Simulation summary

| Crystal | Symmetry | Case | observed | Method | Remark | Result |
|---|---|---|---|---|---|---|
| Sc2SbSe | P4/mmm | on the lattice of Sc2AsSe | - | TPSS | - | density of states within about 0.2 eV of the Fermi energy 0.392 states/eV per atom; average v_F 6.191 10⁵ m/s |
| Zn2Be3Se5 | R3m | - | - | r2SCAN | - | cell volume per atom 19 A^3/atom |
| α-PbO2-type GeO2 | Pbcn | +0.75% biaxial strain in the (001) plane | unstrained GeO2 (phase not stated): density = 4.25 g/cm³ | r2SCAN | - | unit-cell parameter a 4.343 angstrom; b-axis length 5.366 angstrom; c-axis lattice parameter 4.746 angstrom; crystallographic density D_x 6.284 g cm⁻³; mean nearest-neighbour (NN) spacing 1.873 angstrom; shortest O–X distance (X in the first shell) 1.873 angstrom |
| LiIn2SbTe2 | I-4m2 | -1.5% biaxial strain in the (110) plane | - | PET-OMAD-S (machine-learned potential) | - | wavenumber of the lowest-lying optical phonon at the Brillouin zone centre (negative if imaginary) 34.37 1/cm |
| Al2MgSe4 | P-42m | - | - | HSE06 | - | computed smallest direct gap 3.193 eV |
| Cu3AsSe3S | R3m | at 4 GPa | - | PET-MAD-S 1.6 (machine-learned potential) | - | wavenumber of the lowest-lying optical phonon at the Brillouin zone centre (negative if imaginary) 62.85 1/cm |
| W3B2 | P4/mbm | - | - | PET-OMat-S (machine-learned potential) | - | K_0 320 GPa |
| SnAu3MnMg | R3m | - | - | r2SCAN | not the ground state | cell volume per atom 19 A^3/atom |
| SrBaAsBr | R3m | - | - | PET-OMAD-S (machine-learned potential) | without LO-TO splitting | highest-frequency Γ mode without LO–TO splitting 161 1/cm |
| SnPb4STe4 | R-3m | - | - | PBEsol | - | computed E_gap 0.3 eV |
| Cu2SiS3 | Imm2 | -2.25% biaxial strain parallel to (010) | unstrained Cu2SiS3 (Cc): band gap = 2.56 eV (powder) | DD-PBE0 | - | computed smallest direct gap 1.318 eV |
| NaAuS3 | C2/c | - | - | PET-OMat-S (machine-learned potential) | without LO-TO splitting | highest-frequency Γ mode without LO–TO splitting 425 1/cm |
| ordered Mg0.5Hg0.5Se | P3m1 | using the MgHgS2 cell parameters | - | r2SCAN | - | computed E_gap 0.8 eV |
| Ti2PbO5 | Pmmn | at 4.5 GPa | - | GW (G₀W₀@PBE) | - | computed E_gap 3.8 eV |
| ordered In0.25Ga0.75P | R3m | using the InGa3As4 cell parameters | - | PET-OMat-S (machine-learned potential) | without LO-TO splitting | highest-frequency Γ mode without LO–TO splitting 314 1/cm |
| Cu6Ge2S | P-62m | - | - | r2SCAN | - | density of states within about 0.2 eV of the Fermi energy 0.285 states/eV per atom |
| Al2GaFe3 | P4/mmm | - | - | r2SCAN | doubtful: it relaxed to a cell whose proportions differ from the given one's by over 8% | total magnetic moment per atom 1.0 μB/atom |
| In4Si3GeO14 | R-3m | - | - | MACE-MPA-0 (machine-learned potential) | - | transverse wave speed c_T in a polycrystalline solid 3.752 km s⁻¹; Debye temperature from elastic constants 577.5 K |
| In4Ag2Y | P4/mmm | - | - | r2SCAN | - | ab-plane electron-phonon resistivity at 300 K 20.09 micro-ohm cm; phonon-induced electrical resistivity in the c direction at 300 K 32.49 micro-ohm cm; dimensionless electron–phonon coupling λ_el-ph 0.542; electron mean free path λ (300 K) 7.675 nm |
| Sn4Sr2Te5S | C2/m | - | - | PBEsol | - | cell volume per atom 32 A^3/atom |
| orthorhombic nickel monogermanide | Pnma | +2% uniaxial deformation along [001] | - | HSEsol | - | density of states within about 0.2 eV of the Fermi energy 0.205 states/eV per atom; energy relative to the unstrained structure 1.880 meV/atom; uniaxial stress (tension positive) 2.781 GPa |
| NbHfTi2C4 | P4mm | using the Ti2TaNbC4 cell parameters | - | PBEsol | - | intrinsic resistivity at 300 K 17 micro-ohm cm |
| tetragonal strontium acetylide | - | -0.5% biaxial strain parallel to (100) | - | LDA | - | computed E_gap 1.2 eV |
| ordered Sr0.5Ca0.5O2 | C2 | -3% biaxial strain parallel to (001) | - | PBEsol | without LO-TO splitting | highest-frequency Γ mode without LO–TO splitting 911 1/cm |
| Ta3NbW2Mo2 | I4mm | - | - | MACE-MPA-0 (machine-learned potential) | - | E_form -0.1 eV per atom |
| PtTiS2Se2 | C2/m | using the SnPtS2Se2 cell parameters | - | vdW-DF-cx | - | density of states within about 0.2 eV of the Fermi energy 0.303 states/eV per atom |
| SnNiZr2 | P2_1/m | - | - | r²SCAN+rVV10 | - | cell volume per atom 20 A^3/atom |
| Cd2OTe | Pnma | - | - | r2SCAN | - | crystallographic density D_x 6.747 g cm⁻³; mean nearest-neighbour (NN) spacing 2.363 angstrom; unit-cell parameter a 6.396 angstrom; b-axis length 3.998 angstrom; average nearest-neighbor distance at the 5-coordinate Te site 2.976 angstrom |
| SnIn2BaO6 | R3 | - | - | SevenNet-l3i5 (machine-learned potential) | without LO-TO splitting | highest-frequency Γ mode without LO–TO splitting 615 1/cm |
| 1T-silicon ditelluride | - | -1.2% biaxial strain parallel to (0001) | - | LDA | doubtful | density of states within about 0.2 eV of the Fermi energy 0.452 states/eV per atom; average v_F 6.281 10⁵ m/s |
| SnMoS4 | Amm2 | - | - | LDA | doubtful: it includes the strain energy of another functional's geometry | E_form -0.5 eV per atom |
| GaAgTe2O8 | C2/m | - | - | HSE06 | doubtful: it relaxed to a cell whose proportions differ from the given one's by over 8% | cell volume per atom 16 A^3/atom |